DFT (PBE) run on HfNi12Ga3 (space group P4/mmm), -1% biaxial strain in the (001) plane finished: total magnetic moment per atom = 0.01 μB per atom
PET-OMat-S (machine-learned potential) run on NiCu2Al3 (space group P4/mmm) (remark: without LO-TO splitting) finished: maximum zone-center phonon frequency (no LO-TO splitting) = 348 1/cm
r2SCAN meta-GGA run on Ag2Cu3InSn2 (space group Pm), biaxially strained by -1% in the (100) plane finished: lattice parameter a = 5.411 Å, cell parameter along the b axis = 4.150 Å, cell parameter along the c axis = 6.400 Å, D_calc = 8.829 g/cm3, average nearest-neighbor distance = 2.648 Å, minimum distance from Cu to its nearest neighbors = 2.491 Å
PBE+D3 run on rock-salt AgCl finished: polycrystalline shear modulus in the Voigt-Reuss-Hill approximation = 9.11 GPa, E_VRH = 25.78 GPa, C11 = 69.17 GPa, C12 = 40.81 GPa, C44 = 6.73 GPa; vs experimental value: shear modulus 8.1 GPa (rocksalt), Young's modulus 20 GPa, C11 60.1 GPa (single crystal, 293 K, ultrasonic), C12 36.2 GPa (single crystal, 293 K, ultrasonic), C44 6.25 GPa (NaCl structure, single crystal, 298 K)
DFT (PBE) run on CrFeB8 (space group C2/m) finished: lattice parameter a = 7.111 Å, cell parameter along the b axis = 2.951 Å, cell parameter along the c axis = 7.092 Å, D_calc = 4.385 g/cm3, average nearest-neighbor distance = 1.781 Å, lattice parameter β (conventional cell) = 98.43 degrees
r2SCAN meta-GGA run on GeSe, free-standing 2D crystal finished: computed band gap = 1.29 eV
WC run on GaAl2P2N (space group Imm2) finished: computed smallest valence-to-conduction band gap at the same k-point = 0.773 eV
DFT (PBEsol) run on LiIrAu (space group Imma) finished: enthalpy of formation = 0.00 eV per atom
SevenNet-l3i5 (machine-learned potential) run on Rh6B2Sn5 (space group P-62m), +0.8% axial strain in the [11-20] direction finished: E_strained − E_unstrained = 0.344 meV/atom, uniaxial stress (tension positive) = 0.813 GPa
DFT (PBE) run on Ti2W (space group Cmmm) finished: DOS within ~0.2 eV of E_F = 1.587 states/eV per atom
DFT-LDA run on WMoS3Te (space group P3m1), biaxially strained by -4.5% in the (0001) plane finished: average volume per atom = 17.3 A^3/atom
PET-MAD-S 1.6 (machine-learned potential) run on Pb2CaCl6 (space group I4/mmm) finished: enthalpy of formation = -1.69 eV per atom
PET-OMat-S (machine-learned potential) run on Hf4SSe5Te2 (space group P3m1) (remark: doubtful: it includes the strain energy of another functional's geometry) finished: enthalpy of formation = -1.22 eV per atom
MACE-MPA-0 (machine-learned potential) run on Mg3ZnO4 (space group R-3m), -1% axial strain in the [11-20] direction finished: lowest optical phonon frequency at Γ (imaginary shown as negative) = 111.7 1/cm
r2SCAN meta-GGA run on WMoO6 (space group P2_1), +2.25% strain along the [100] axis, no transverse cell relaxation (remark: doubtful) finished: harmonic average of the effective mass of holes over crystal directions = 2.079 m_e
PBE+rVV10L run on AlB2-type YB2 (space group P6/mmm) finished: average volume per atom = 12.0 A^3/atom; vs experimental value: volume 12.12 Å³/atom (diffraction)
GFN1-xTB (tight binding) run on SnGeSi14 (space group P-42m) (remark: doubtful: the gap is so narrow that the bands may be crossed or inverted) finished: computed smallest valence-to-conduction band gap at the same k-point = 0.060 eV
DFT (PBE) run on Sr3ZnIrO6 (space group R-3c) (remark: doubtful) finished: DOS within ~0.4 eV of E_F = 0.342 states/eV per atom, spin polarization near E_F = -46.29 %
SevenNet-l3i5 (machine-learned potential) run on monoclinic AlNbO4 (space group C2/m), -4.5% biaxial strain parallel to (001), zero out-of-plane strain finished: lowest optical phonon frequency at Γ (imaginary shown as negative) = 121.2 1/cm
DFT (PBE) run on Cd2SSe (space group R-3m) (remark: doubtful) finished: DOS within ~0.2 eV of E_F = 0.107 states/eV per atom
MACE-MPA-0 (machine-learned potential) run on K2NbBiO6 (space group Fm-3m) finished: enthalpy of formation = -1.92 eV per atom
DFT (PBE) run on CoNiCuAl (space group I-4m2) (remark: doubtful: it includes the strain energy of another functional's geometry) finished: enthalpy of formation = -0.18 eV per atom
PET-OMat-S (machine-learned potential) run on Fe2RuNiB2 (space group Fmm2) finished: average volume per atom = 9.7 A^3/atom
DFT (PBEsol) run on WTi3Si2Ta2 (space group Pm) finished: average volume per atom = 15.6 A^3/atom
TPSS run on Na2Mn2AsSb (space group P4mm), +2.4% axial strain in the [110] direction finished: total magnetic moment per atom = 0.00 μB per atom
rigid-ion Morse (force field) run on rutile SnO2 (space group P42/mnm) finished: relative total energy (P63/mmc phase taken as zero) = -525.9 meV/atom
DFT (PBEsol) run on MgZnHgTe3 (space group Imm2) finished: lattice parameter a = 4.463 Å, cell parameter along the b axis = 4.481 Å, cell parameter along the c axis = 19.09 Å, D_calc = 5.854 g/cm3, average nearest-neighbor distance = 2.718 Å
r2SCAN+D3(BJ) run on ScTaO4 (space group P-4m2) finished: harmonic average of the effective mass of holes over crystal directions = 1.240 m_e
DFT (PBE) run on anatase TiO2 finished: harmonic average of the effective mass of holes over crystal directions = 1.466 m_e; vs experimental value: hole mass 0.8 m_e (anatase)
DFT (PBEsol) run on Cu2ZnSnO4 (space group P-3m1) finished: lattice parameter a = 3.247 Å, cell parameter along the c axis = 11.44 Å, D_calc = 5.962 g/cm3, average nearest-neighbor distance = 1.886 Å, minimum distance from O to its nearest neighbors = 1.761 Å, longest O–X distance (X = first-shell neighbor) = 1.875 Å
MACE-MPA-0 (machine-learned potential) run on HfCr3N4 (space group Pm-3m) (remark: not the ground state) finished: polycrystalline shear modulus in the Voigt-Reuss-Hill approximation = 86.11 GPa, E_VRH = 228.8 GPa, C11 = 410.3 GPa, C12 = 128.9 GPa, C44 = 61.29 GPa
r2SCAN+rVV10 run on NbTe2 (space group R3m), on the lattice of MoTe2 finished: lowest optical phonon frequency at Γ (imaginary shown as negative) = 101.1 1/cm